{"formula": "Ni3In2Bi2", "sg": "C2/m", "xc": "MACE-MPA-0 (machine-learned potential)", "volume [Å³ per atom]": 19.8}
{"formula": "Sr2HfO4", "sg": "Pbam", "xc": "PBE", "volume [Å³ per atom]": 15.2}
{"formula": "CoIrSi2", "sg": "Pmn21", "xc": "MACE-MPA-0 (machine-learned potential)", "remark": "doubtful: it relaxed to a cell whose proportions differ from the given one's by over 8%", "volume [Å³ per atom]": 13.2}
{"formula": "LaNi2P2", "sg": "I4/mmm", "xc": "PBE", "volume [Å³ per atom]": 15.6, "experiment": "volume 15.47 Å³/atom (diffraction)"}